Calculated properties

According to PBE, spinel CdCr2S4 in Fd-3m has a VRH Poisson's ratio of 0.328, a longitudinal wave velocity of the polycrystalline aggregate of 5.465 km/s, a transverse elastic wave velocity in the polycrystal of 2.767 km/s and an elastic-constant Debye temperature TD of 342.6 K. Experimentally, it has a Debye temperature of 415 K (calorimetric, from heat capacity, 172-673 K).
At the PBE level, silver (Ag) shows a VRH Poisson's ratio of 0.355, a longitudinal wave velocity of the polycrystalline aggregate of 3.722 km/s, a transverse elastic wave velocity in the polycrystal of 1.764 km/s and an elastic-constant Debye temperature TD of 225.7 K. In experiments on it, the Poisson's ratio is 0.37 (polycrystal, 295 K), the longitudinal speed of sound is 3600 m/s (typical value), the transverse speed of sound is 1610 m/s (298 K) and the Debye temperature is 215 K (representative value).
According to PBE, strontium (Sr) in Im-3m has a VRH Poisson's ratio of 0.303. Experimentally, Sr (fcc, Fm-3m) has a Poisson's ratio of 0.28 (polycrystal, derived from measured elastic moduli).
According to PBE, CuAu7 in Fm-3m has a VRH Poisson's ratio of 0.413.
At the PET-OMat-S (machine-learned potential) level, Sr3AsBr3 in Pm-3m shows a VRH Poisson's ratio of 0.221, a longitudinal wave velocity of the polycrystalline aggregate of 3.748 km/s, a transverse elastic wave velocity in the polycrystal of 2.244 km/s and an elastic-constant Debye temperature TD of 224.7 K.
According to PBE, rock-salt ScN in Fm-3m has a VRH Poisson's ratio of 0.191, a longitudinal wave velocity of the polycrystalline aggregate of 9.764 km/s, a transverse elastic wave velocity in the polycrystal of 6.032 km/s and an elastic-constant Debye temperature TD of 877.6 K. When it is measured, the Debye temperature is 721 K.
According to PBEsol, Y3Th in Pm-3m (remark: doubtful) has a VRH Poisson's ratio of 0.260, a transverse elastic wave velocity in the polycrystal of 1.951 km/s and an elastic-constant Debye temperature TD of 206.5 K.
According to PBEsol, ordered Al0.5Ga0.5Sb in P-4m2 (remark: doubtful) has a VRH Poisson's ratio of 0.262, a transverse elastic wave velocity in the polycrystal of 2.476 km/s and an elastic-constant Debye temperature TD of 266.9 K.
At the r2SCAN+D3(BJ) level, fcc Ca in Fm-3m shows a VRH Poisson's ratio of 0.276, a longitudinal wave velocity of the polycrystalline aggregate of 4.505 km/s, a transverse elastic wave velocity in the polycrystal of 2.504 km/s and an elastic-constant Debye temperature TD of 238.6 K. Experimentally, it has a Poisson's ratio of 0.31 (fcc, polycrystal), a longitudinal speed of sound of 4180 m/s (fcc (A1), 348 K), a transverse speed of sound of 2.49 km/s and a Debye temperature of 225 K (calorimetric).
According to PBE, gallium phosphide (GaP) has a VRH Poisson's ratio of 0.228, a longitudinal wave velocity of the polycrystalline aggregate of 6.016 km/s, a transverse elastic wave velocity in the polycrystal of 3.571 km/s and an elastic-constant Debye temperature TD of 427.6 K. Measurements on it find a Poisson's ratio of 0.31 (single crystal), a longitudinal speed of sound of 6.32 km/s (298 K), a transverse speed of sound of 3.75 km/s and a Debye temperature of 460 K (zincblende, 0 K).
At the PBE level, barium (Ba) in Im-3m shows a VRH Poisson's ratio of 0.230, a longitudinal wave velocity of the polycrystalline aggregate of 2.138 km/s, a transverse elastic wave velocity in the polycrystal of 1.266 km/s and an elastic-constant Debye temperature TD of 104.8 K. Experiment gives it a Poisson's ratio of 0.276 (bcc (A2)), a longitudinal speed of sound of 2080 m/s, or 2.08 km/s (295 K), a transverse speed of sound of 1160 m/s (295 K) and a Debye temperature of 111 K (calorimetric, low-temperature limit).
At the PBE level, NaCl-type tin arsenide shows a VRH Poisson's ratio of 0.275, a longitudinal wave velocity of the polycrystalline aggregate of 4.069 km/s, a transverse elastic wave velocity in the polycrystal of 2.268 km/s and an elastic-constant Debye temperature TD of 259.0 K. Experiment gives it a Debye temperature of 204 K (single crystal, calorimetric, T^3 term of low-temperature specific heat).
At the PBE level, aluminum (Al) shows a VRH Poisson's ratio of 0.345, a longitudinal wave velocity of the polycrystalline aggregate of 6.445 km/s, a transverse elastic wave velocity in the polycrystal of 3.134 km/s and an elastic-constant Debye temperature TD of 411.6 K. In the lab, it shows a Poisson's ratio of 0.345 (isotropic), a longitudinal speed of sound of 6.38 km/s, a transverse speed of sound of 3.04 km/s (polycrystal, 295 K) and a Debye temperature of 390 K (fcc, calorimetric, approximate).
At the PET-OMat-S (machine-learned potential) level, FeCo8Se8 in Fm-3m shows a VRH Poisson's ratio of 0.314, a longitudinal wave velocity of the polycrystalline aggregate of 4.617 km/s, a transverse elastic wave velocity in the polycrystal of 2.404 km/s and an elastic-constant Debye temperature TD of 316.6 K.
According to PBEsol, RuCoZnGe in F-43m has a VRH Poisson's ratio of 0.328, a longitudinal wave velocity of the polycrystalline aggregate of 5.745 km/s, a transverse elastic wave velocity in the polycrystal of 2.904 km/s and an elastic-constant Debye temperature TD of 419.4 K.
According to EAM (force field), Au in Fm-3m has a VRH Poisson's ratio of 0.422, a longitudinal wave velocity of the polycrystalline aggregate of 3.253 km/s, a transverse elastic wave velocity in the polycrystal of 1.196 km/s and an elastic-constant Debye temperature TD of 157.2 K. Experimentally, it has a Poisson's ratio of 0.44 (annealed), a longitudinal speed of sound of 3200 m/s (298 K, approximate typical value), a transverse speed of sound of 1200 m/s (293 K, hard drawn) and a Debye temperature of 170 K (fcc, 298 K).
At the vdW-DF-C09 level, half-Heusler LiGaSi shows a VRH Poisson's ratio of 0.187, a longitudinal wave velocity of the polycrystalline aggregate of 6.023 km/s, a transverse elastic wave velocity in the polycrystal of 3.735 km/s and an elastic-constant Debye temperature TD of 478.3 K.
At the PBEsol level, Zn3NiTiSiO8 in R3m shows a VRH Poisson's ratio of 0.351, a longitudinal wave velocity of the polycrystalline aggregate of 7.155 km/s, a transverse elastic wave velocity in the polycrystal of 3.429 km/s and an elastic-constant Debye temperature TD of 532.0 K.
At the PBE level, rock-salt cadmium oxide shows a VRH Poisson's ratio of 0.341, a longitudinal wave velocity of the polycrystalline aggregate of 4.887 km/s, a transverse elastic wave velocity in the polycrystal of 2.398 km/s and an elastic-constant Debye temperature TD of 335.3 K. In experiments on it, the Debye temperature is 255 K (NaCl type, 298 K, diffraction, X-ray Debye-Waller factors).
At the MACE-MPA-0 (machine-learned potential) level, Pb2RuFeO6 in Fm-3m (remark: not the ground state) shows a VRH Poisson's ratio of 0.349, a longitudinal wave velocity of the polycrystalline aggregate of 5.237 km/s, a transverse elastic wave velocity in the polycrystal of 2.524 km/s and an elastic-constant Debye temperature TD of 362.0 K.
At the PBEsol level, ZnNi3TiSiO8 in R3m shows a VRH Poisson's ratio of 0.350, a longitudinal wave velocity of the polycrystalline aggregate of 7.365 km/s, a transverse elastic wave velocity in the polycrystal of 3.538 km/s and an elastic-constant Debye temperature TD of 553.7 K.
According to rigid-ion Morse (force field), BaSrZr2O6 in R3m (remark: doubtful) has a VRH Poisson's ratio of 0.261, a longitudinal wave velocity of the polycrystalline aggregate of 7.448 km/s, a transverse elastic wave velocity in the polycrystal of 4.234 km/s and an elastic-constant Debye temperature TD of 573.5 K.
At the PET-OMAD-S (machine-learned potential) level, Cs4SnTe4 in P-43m shows a VRH Poisson's ratio of 0.285, a longitudinal wave velocity of the polycrystalline aggregate of 1.899 km/s, a transverse elastic wave velocity in the polycrystal of 1.042 km/s and an elastic-constant Debye temperature TD of 94.50 K.
According to PBE, HgReO3 in Pm-3m has a VRH Poisson's ratio of 0.353, a longitudinal wave velocity of the polycrystalline aggregate of 5.105 km/s, a transverse elastic wave velocity in the polycrystal of 2.430 km/s and an elastic-constant Debye temperature TD of 352.6 K.
According to PBEsol, B1 zirconium carbide has a VRH Poisson's ratio of 0.210, a longitudinal wave velocity of the polycrystalline aggregate of 8.309 km/s, a transverse elastic wave velocity in the polycrystal of 5.035 km/s and an elastic-constant Debye temperature TD of 709.7 K. Measurements on it find a Poisson's ratio of 0.2, a longitudinal speed of sound of 8.24 km/s (298 K) and a Debye temperature of 690 K (NaCl type, from elastic constants).
According to r2SCAN, zinc-blende cadmium selenide has a VRH Poisson's ratio of 0.367, a longitudinal wave velocity of the polycrystalline aggregate of 3.629 km/s, a transverse elastic wave velocity in the polycrystal of 1.661 km/s and an elastic-constant Debye temperature TD of 181.6 K. In experiments on CdSe (P63mc), the Poisson's ratio is 0.38 (polycrystal, 295 K, from pulse-echo speeds of sound), the longitudinal speed of sound is 3.57 km/s (single crystal, low temperature, resonant Brillouin scattering), the transverse speed of sound is 1.622 km/s (polycrystal, 295 K, ultrasonic pulse-echo) and the Debye temperature is 181 K.
According to PBEsol, CuAu-ordered GaSb0.5As0.5 in P-4m2 (remark: doubtful) has a VRH Poisson's ratio of 0.254.
According to PBEsol, lithium zinc antimonide (LiZnSb) in F-43m has a VRH Poisson's ratio of 0.246, a longitudinal wave velocity of the polycrystalline aggregate of 4.093 km/s, a transverse elastic wave velocity in the polycrystal of 2.376 km/s and an elastic-constant Debye temperature TD of 285.1 K.
According to LDA, copper (Cu) has a VRH Poisson's ratio of 0.341, a longitudinal wave velocity of the polycrystalline aggregate of 5.524 km/s, a transverse elastic wave velocity in the polycrystal of 2.713 km/s and an elastic-constant Debye temperature TD of 410.1 K. Experimentally, it has a Poisson's ratio of 0.33 (fcc, polycrystal), a longitudinal speed of sound of 4660 m/s (ultrasonic), a transverse speed of sound of 2.33 km/s (polycrystal) and a Debye temperature of 344 K (fcc).
According to PBE, alpha-Sn in Fd-3m has a VRH Poisson's ratio of 0.261, a longitudinal wave velocity of the polycrystalline aggregate of 3.435 km/s, a transverse elastic wave velocity in the polycrystal of 1.955 km/s and an elastic-constant Debye temperature TD of 194.4 K. Experimentally, it has a Debye temperature of 210 K (gray, calorimetric, low-temperature limit). Experimentally, Sn (I41/amd) has a Poisson's ratio of 0.33 (293 K, annealed), a longitudinal speed of sound of 3380 m/s (293 K) and a transverse speed of sound of 1.67 km/s (polycrystal, 295 K).
According to PBE, B2 ScRu has a VRH Poisson's ratio of 0.330, a longitudinal wave velocity of the polycrystalline aggregate of 5.469 km/s, a transverse elastic wave velocity in the polycrystal of 2.756 km/s and an elastic-constant Debye temperature TD of 360.4 K.
According to r2SCAN, rock-salt hafnium nitride in Fm-3m has a VRH Poisson's ratio of 0.255, a longitudinal wave velocity of the polycrystalline aggregate of 6.054 km/s, a transverse elastic wave velocity in the polycrystal of 3.474 km/s and an elastic-constant Debye temperature TD of 507.7 K. Experiment gives HfN (Fm-3m) a Poisson's ratio of 0.25 (cubic) and a Debye temperature of 421 K (B1, calorimetric, computed per mole of metal atoms, not per mole of all atoms, low-temperature specific heat).